- Nb5Se2 (space group I4/mmm), 2D slab, 2 layers: MS-B86bl electron work function 3.92 eV
- GeSe (space group R-3m), 2D slab, 3 layers: rVV10 theoretical Eg^dir 0.727 eV; vs measured: GeSe (Pnma): smallest direct gap 1.52 eV (nanostructure, 4 layers, diffuse reflectance)
- RhNi4 (space group I4/mmm), (110) surface, 5.4 Å film: r²SCAN average DOS within approximately ±0.2 eV of the Fermi level 1.400 states/eV per atom, spin polarization near the Fermi level -68.51 %, maximum local spin moment 0.951 Bohr magnetons
- RhCo2Ni3Al6 (space group Amm2), substitutional Fe impurity at the Co site (site 2 of 2), 1 in 4: HSE06 substitution energy E_sub 0.83 eV
- MnFeCu2Te4 (space group P-42m): N12 (remark: not the ground state; doubtful: it includes the strain energy of another functional's geometry) heat of formation -0.03 eV/atom
- P2Se (space group P21/m): HSE06+D3(BJ) theoretical largest Eg near the Fermi energy 0.542 eV, theoretical E_LUMO − E_HOMO 0.542 eV
- InAu5Sb2 (space group P21/m): HSE06 (remark: doubtful: it includes the strain energy of another functional's geometry) heat of formation 0.01 eV/atom
- CaAg2Ga (10-10) (space group R-3m), 5.2 Å film: r2SCAN+D3(BJ) (remark: doubtful) average DOS within approximately ±0.2 eV of the Fermi level 0.483 states/eV per atom